At the SOGGA level, a lead-for-silicon substitution (Pb(Si)) (4-fold site) in La2TiRh4Si3 (C222, orthorhombic) (1/9 substitution) shows a near-Fermi-level density of states (DOS, window half-width ≈ 0.4 eV) of 0.696 states/eV per atom.
At the HSE06 level, the (100) surface plane of TaIrO4 (C2/m, monoclinic) (thickness t = 17.8 Å) shows a calculated min. direct gap of 2.504 eV.
At the LDA level, Hf3Mo2Pd (Cmmm, orthorhombic) (remark: doubtful: it includes the strain energy of another functional's geometry) shows a formation energy per atom of -0.31 eV per atom.
According to r²SCAN+D3(BJ), the (10-10) surface plane of MgZn2O3 (P-3m1, trigonal) (thickness t = 5.2 Å) has a calculated min. direct gap of 0.336 eV. As measured, MgZn2O3 (alloy, P63mc) has a band gap of 3.99 eV (film, optical transmission).
According to r²SCAN, a boron-for-silicon substitution (B(Si)) (next to 4 Si) in GeSi2 (P2/m, monoclinic) (dopant: B, 3.12%) has an a of 6.702 angstrom, a b-axis lattice constant of 3.872 angstrom, a unit-cell edge length c of 9.494 angstrom, a mean dopant–neighbour distance over the 4 closest atoms of 2.086 angstrom and a ΔV/V (per-atom volumes) of -1.899 %.
According to HSE06, a nitrogen-for-oxygen substitution (N(O)) (site 1 of 4) in ordered LaTa0.5Nb0.5O4 (C2, monoclinic) (1/16 substitution) has a calculated maximum gap around the Fermi energy of 2.466 eV, a calculated energy of the lowest unoccupied state relative to the highest occupied state of 2.248 eV, a net magnetic moment of the simulation cell (spin only) of 1 Bohr magnetons and a highest spin magnetic moment among all atomic sites of 0.539 Bohr magnetons.
According to r²SCAN, ordered Sc0.25In0.375Ga0.375N (Cm, monoclinic) has a calculated maximum gap around the Fermi energy of 1.502 eV and a calculated energy of the lowest unoccupied state relative to the highest occupied state of 1.502 eV.
According to PET-OMAD-S+D3(BJ) (machine-learned potential), ordered CdSe0.5S0.25Te0.25 (Cm, monoclinic) has an atomic volume of 27.7 Å³ per atom.
According to LDA, a lead-for-titanium substitution (Pb(Ti)) in ordered TiW0.5Mo0.5Se4 (Imm2, orthorhombic) (1/4 substitution) has a near-Fermi-level density of states (DOS, window half-width ≈ 0.4 eV) of 0.376 states/eV per atom.
According to AM05, Ba2LaO3 (C2/m, monoclinic) has a near-Fermi-level density of states (DOS, window half-width ≈ 0.4 eV) of 0.267 states/eV per atom.
According to HSE06, the (001) surface plane of Hf2CuSi4 (Cmcm, orthorhombic) (thickness t = 7.3 Å) has a work function Φ of 4.29 eV.
At the vdW-DF-C09 level, Ti3MoRh (Cmcm) shows a calculated energy gap of 0.00 eV.